DFT results

| Formula | Space group | System | Method | Remark | Result | experiment |
|---|---|---|---|---|---|---|
| Ti2Al3N | #194 | (0001) facet, slab: large | DFT-r2SCAN | - | adsorption energy of Cl by r2SCAN -1.62 eV; adsorption energy of OH by r2SCAN -1.06 eV; adsorption energy of Cl less that of OH by r2SCAN -0.56 eV | - |
| UZr3C4 | P2/c | (10-1) surface | DFT-r2SCAN | on (10−1), N next to U, H to C | energy of NH3's fragments side by side in r2SCAN -0.77 eV | - |
| NaMo8In | P4/nmm | - | r2SCAN+rVV10 | - | magnetic moment 0.00 μB per atom | - |
| ordered LiPd2Ge0.5Si0.5 | #11 | - | r2SCAN+rVV10 | - | calculated band gap 0.00 eV | - |
| RbKCuP | #11 | (10-1) facet | r2SCAN+rVV10 | - | semilocal electron affinity 0.14 eV; semilocal ionisation energy 1.39 eV | - |
| Sc4AlN3 | P63/mmc | (10-12) surface | DFT-r2SCAN | - | work function 3.05 eV | - |
| LiCuMgSnS4 | Pc | - | DFT-r2SCAN | - | bulk modulus 53 GPa | - |
| La3ScSe | #129 | non-spin-polarized | r2SCAN+rVV10 | - | density 5.61 g/cm³; cohesive energy 4.71 eV/atom; states at Fermi level 1.17 per eV per atom | - |
| half-Heusler HfCoSb | - | - | r2SCAN+rVV10 | - | bulk modulus 157 GPa | - |
| WNiB2 | Cmcm | - | DFT-r2SCAN | - | calculated band gap 0.00 eV | - |
| ZrRuTe | F-43m | - | DFT-HSE06 | - | calculated band gap 1.82 eV | - |
| IrPS | #29 | - | DFT-HSE06 | - | calculated band gap 2.54 eV | - |
| NaSr4GeSe4 | P-4 | - | DFT-r2SCAN | - | magnetic moment 0.00 μB per atom | - |
| AuCrO2 | #166 | - | DFT-r2SCAN | - | largest atomic moment 2.45 μB; magnetisation 0.00 T; lead of parallel spins over the best other order -6 meV per magnetic atom | - |
| ZnSc2Se4 | #62 | (101) facet | DFT-r2SCAN | - | ionization energy 5.57 eV | - |
| LaAlBr6 | #91 | - | an estimate of Ce³⁺'s light (r2SCAN+U ΔSCF and a learned potential's force constants) | - | estimated Stokes shift of Ce³⁺ 0.09 eV; estimated width of each of Ce³⁺'s two emission bands at 300 K 115 meV | - |
| ordered Rb0.5Li0.5Al4VO9 | #164 | - | DFT-r2SCAN | - | formation energy -3.01 eV per atom | - |
| Li4MgGe2Se7 | Cc | - | r2SCAN+rVV10 | - | density 3.74 g/cm³; energy above competing phases -4 meV/atom; cohesive energy 3.50 eV/atom | - |
| OsSi2P4 | Pc | (001) surface | DFT-r2SCAN | may be polar | surface energy 1.49 J/m² | - |
| Ba3O2(O2) | #107 | - | DFT-r2SCAN | - | volume 20.0 Å³ per atom | - |
| Ni2SnAs | #57 | (211) facet, non-spin-polarized | r2SCAN+rVV10 | - | work function 4.63 eV | - |
| KScZr2O2N2 | #160 | - | DFT-r2SCAN | - | density 5.24 g/cm³; energy above competing phases 49 meV/atom; cohesive energy 6.38 eV/atom; states at Fermi level 0.17 per eV per atom | - |
| Cu2Si2O5 | #24 | - | r2SCAN+U+rVV10 | - | magnetic moment 0.00 μB per atom | - |
| K3BaMn2Al2O8 | #81 | - | r2SCAN+U | - | magnetic moment 0.00 μB per atom | - |
| (NH4)3CsSn4F12 | #1 | - | DFT-HSE06 | - | calculated band gap 4.33 eV | - |
| Ti10Mo6N15 | #123 | - | DFT-r2SCAN | - | shear modulus 177 GPa; Young's modulus 446 GPa | - |
| As2Se3 | #12 | H in an interstitial position (H_i) | the study of a defect (r2SCAN+rVV10, against HSE06's band edges) | - | defect's formation energy in mid-gap, under the growth that favours it 1.28 eV | - |
| Li6O2Te | Pnma | - | DFT-HSE06 | - | calculated least direct gap 4.64 eV | - |
| LiZn8GaSe2S8 | #4 | (001) facet | band alignment in G0W0 (on r2SCAN's bands) | - | ionisation energy by G0W0 at the most stable face 7.16 eV; electron affinity by G0W0 3.78 eV | - |
| B-Ta2O5 | - | - | r2SCAN+rVV10 | - | volume 11.8 Å³ per atom | Ta2O5 (Pmmm): volume 12.73 Å³/atom (diffraction) |
| GdZr6WO16 | #97 | - | DFT-r2SCAN | - | density 6.98 g/cm³; energy above competing phases 68 meV/atom; cohesive energy 7.28 eV/atom | - |
| Cu2MgAl3PS5 | #81 | carriers: both | DFT-HSE06 | - | electron mass in HSE06, in the lightest direction 0.34 mₑ; electron mass in HSE06, in the heaviest direction 3.28 mₑ; assured density-of-states mass of the electrons in HSE06 0.59 mₑ; complexity factor of the electrons in HSE06 1.3; assured complexity factor of the electrons in HSE06 1.3; least vertical distance from the electrons' band to the next, near its edge, in HSE06 0.13 eV | - |